Simulation summary

PET-OMat-S (machine-learned potential) run on tetragonal CuBeP (space group P4/nmm, No. 129) finished: lowest optical phonon at the zone centre (negative if imaginary) = -50.55 cm⁻¹
DFT-PBE run on tetragonal ordered InP0.5As0.5 (space group P-4m2, No. 115), biaxial ε_∥ = -3%, (001) plane finished: lowest optical phonon at the zone centre (negative if imaginary) = 53.62 cm⁻¹
DFT-PBEsol run on vacancy-ordered double perovskite cesium chloroplatinate (space group Fm-3m, No. 225) finished: lowest optical phonon at the zone centre (negative if imaginary) = 48.91 cm⁻¹, mean electronic relative permittivity = 3.238, long-wavelength refractive index (mean over directions) = 1.799, birefringence (extraordinary less ordinary index) = 0.000 [observed: refractive index 1.757 (on a powder)]
DFT-PBE run on gray antimony (Sb), at p = 4 GPa finished: lowest optical phonon at the zone centre (negative if imaginary) = 80.80 cm⁻¹
DFT-r2SCAN run on cubic HfNiGe (space group F-43m, No. 216) finished: lowest optical phonon at the zone centre (negative if imaginary) = 199.0 cm⁻¹
PET-OMat-S (machine-learned potential) run on tetragonal IrRhNiAl3 (space group P4mm, No. 99) finished: lowest optical phonon at the zone centre (negative if imaginary) = 99.31 cm⁻¹
PET-MAD-S 1.6 (machine-learned potential) run on tetragonal ordered Zr0.75Ti0.25N (space group P4/mmm, No. 123), biaxial ε_∥ = -0.75%, (001) plane finished: lowest optical phonon at the zone centre (negative if imaginary) = 121.5 cm⁻¹
DFT (LDA) run on Al2PSb (space group P3m1), at 3 GPa finished: lowest optical phonon at the zone centre (negative if imaginary) = 56.76 cm⁻¹